Computed values

Compound  Symmetry  Functional  Heat of formation [eV atom⁻¹]  experimental value
Pt3Ag2  P-3m1  r2SCAN meta-GGA  -0.04  -
Y₂Co₅Ni₁₂ intermetallic  R3̄m  r2SCAN meta-GGA  -0.15  -
(NH₄)₂Fe(C₂O₄)Cl₃·2H₂O  P2₁/m  r²SCAN+U+rVV10  -0.94  -
K₂PoCl₈  C2/m  r²SCAN+rVV10  -1.30  -
Ca₂NiSn₃ intermetallic  Cm  r2SCAN meta-GGA  -0.49  -
titanium rhodium gallium boride (Ti₂Rh₅GaB₂)  P4/mbm  r2SCAN meta-GGA  -0.79  -
strontium cobalt indium oxide (Sr₂CoInO₅)  Cmc2₁  r²SCAN+U  -2.26  -
Mn₂SiF₈  C2/m  r²SCAN+U  -3.15  -
Rb₂B₁₂H₁₂  Fm3̄  r2SCAN meta-GGA  -0.42  -
barium yttrium zinc sulfide (BaY₂ZnS₅)  I4/mcm  r2SCAN meta-GGA  -2.07  -
K₂Fe(CO₃)(PO₄)  P2₁/m  r²SCAN+U  -2.12  -
cesium potassium silver bromide (CsK₂AgBr₄)  Cmcm  r²SCAN+rVV10  -1.60  -
Ho₂Co₂Al intermetallic  Immm  r2SCAN meta-GGA  -0.32  -
SrAg₂In₃ intermetallic  C2/m  r2SCAN meta-GGA  -0.32  -
Pb₄SeS₃  R3̄m  r²SCAN+rVV10  -0.67  -
Y2Rh3Ga  R-3m  r2SCAN meta-GGA  -0.90  -
CsBa₂SnS₄Cl  I4/mcm  r²SCAN+rVV10  -1.86  -
C₆H₈N₄S  C2/c  r²SCAN+rVV10  -0.03  -
Mg₂Ni₂Al intermetallic  Immm  r2SCAN meta-GGA  -0.27  -
ScZrPdIn intermetallic  P4mm  r2SCAN meta-GGA  -0.61  -
bismuth magnesium vanadium oxide (BiMg₂VO₆)  Pnma  r2SCAN meta-GGA  -2.48  -
La₂PN₄  Pnma  r2SCAN meta-GGA  -1.30  -
Dy5V2O12  P-1  r²SCAN+U  -3.54  -
Ti₂InGa intermetallic  P4/mmm  r2SCAN meta-GGA  -0.35  -
manganese iron carbide (Mn₂₂FeC₆)  Fm3̄m  r2SCAN meta-GGA  0.02  -
Ce₂ZrGeN₅  Cmc2₁  r2SCAN meta-GGA  -1.32  -
iron aluminum silicide (Fe₈Al₂Si)  C2/m  r2SCAN meta-GGA  -0.17  -
SnGe(PO₄)₂  C2/m  r2SCAN meta-GGA  -2.06  -
Y2TiPt4Al3  P-4m2  r2SCAN meta-GGA  -1.15  -
Pd₈AlBi₂ intermetallic  C2/m  r2SCAN meta-GGA  -0.36  -
6R-CaSi₂  -  r2SCAN meta-GGA  -0.43  formation enthalpy -113 kJ/mol (give or take 0.017, at 298 K, from vapour pressures by Knudsen effusion)
CaAl2Sb2O7  R32  r2SCAN meta-GGA  -2.51  -